[DFT (PBE)] NbMoSe₄ (No. 187), Mo-site Bi, substitution level 1/4 (remark: doubtful: it includes the strain energy of another functional's geometry): substitution energy = 4.13 eV
[optB88-vdW] NiCu5 (Cmmm): average DOS within approximately ±0.2 eV of the Fermi level = 0.358 states/eV per atom
[DFT (LDA)] Pb2Sb3AsO12 (P312) (remark: doubtful: it includes the strain energy of another functional's geometry): formation energy per atom = -1.73 eV per atom
[DFT (PBEsol)] SiC(101̄0) slab (No. 194), 5.0 Å thick layer (remark: doubtful: the gap is so narrow that the bands may be crossed or inverted): calculated electronic band gap = 0.03 eV [experimental value: bulk SiC (6H, P63mc): band gap = 3.03 eV (0 K, indirect)]
[DFT (LDA)] Fe (Fm-3m): average DOS within approximately ±0.4 eV of the Fermi level = 1.597 states/eV per atom, largest atomic spin magnetic moment = 0.008 μ_B [experimental value: Fe (γ, Fm-3m): ordered moment = 0.7 μB (for Fe, neutron diffraction)]
[DFT (PBEsol)] Al₃As₂P (No. 156), Al-site Fe (next to 3 As and 1 P), substitution level 1/12 (remark: doubtful: the moment doesn't fit the electron count, so bands are partly filled on this k-mesh): net spin magnetization integrated over the cell = 3.494 μ_B, largest atomic spin magnetic moment = 2.701 μ_B
[DFT (PBE)] β-GaInO₃(1 0 0) slab, 19.4 Å thick layer: ionization potential (IP) = 6.65 eV
[PET-OMAD-S (machine-learned potential)] AlAgTe₂ (No. 166): atomic volume = 23.8 A^3/atom [experimental value: AlAgTe2 (I-42d): volume = 29.31 Å³/atom (diffraction)]
[DFT (r2SCAN)] Sn₂GeSi₇ (No. 44): cell length a = 4.010 Å, unit-cell edge length b = 4.013 Å, c lattice constant = 28.54 Å
[DFT (PBEsol)] CrMoCN (P-6m2), neutral Mo vacancy, 32-atom cell: mean radial shift ⟨Δr⟩ of the defect's first neighbours (negative if inward) = -0.004 Å, max. displacement of host atoms = 0.060 Å
[PET-OMat-S (machine-learned potential)] NbTaN (No. 129): atomic volume = 13.4 A^3/atom
[DFT (PBE)] ZnHgS₂(112̄0) slab (No. 156), 7.9 Å thick layer: surface energy γ = 0.17 J/m^2
[MACE-MPA-0 (machine-learned potential)] SiGeN₂O (No. 4): incompressibility = 92 GPa
[PBE+D3] Zn₃MgO₄(112̄0) slab (No. 156), 8.1 Å thick layer: ionization potential (IP) = 5.88 eV
[DFT (PBEsol)] In₃PAsSb(112̄0) slab (No. 156), 4.4 Å thick layer: calculated smallest direct gap = 1.619 eV
[DFT (PBEsol)] Sc3InN4 (R-3m), neutral In vacancy, 32-atom cell, from the pure elements: defect formation energy = 4.90 eV
[DFT (LDA)] Ta₂Si(1 0 1) slab (No. 140), 5.8 Å thick layer: surface energy γ = 2.96 J/m^2
[DFT (PBE)] SiGe(0 0 1) slab (No. 51), H-terminated 5.6 Å slab: ionization potential (IP) = 5.26 eV
[r2SCAN+D3(BJ)] 2H β-GaSe: calculated smallest direct gap = 1.298 eV [experimental value: smallest direct gap = 1.97 eV (powder, diffuse reflectance)]
[DFT (r2SCAN)] AlInPAs (No. 156), neutral Al-on-P antisite (next to 3 Al and 1 In), supercell size: 36 atoms, reference: pure elements (remark: doubtful): defect formation energy = 3.71 eV
[HSE06@PBE] GaAlP2 (R3m), (11-20) surface, 3.9 Å film: EA = 3.53 eV
[DFT (LDA)] SiSn (Imm2), (010) surface, 8.4 Å film, hydrogen-capped: EA = 4.07 eV
[DFT (PBE)] CsO3Cl (Pmn21), (100) surface, 16.4 Å film: EA = 1.07 eV
[MACE-MPA-0 (machine-learned potential)] AlInN₂(0 1 0) slab (No. 26), 17.4 Å thick layer: surface energy γ = 1.45 J/m^2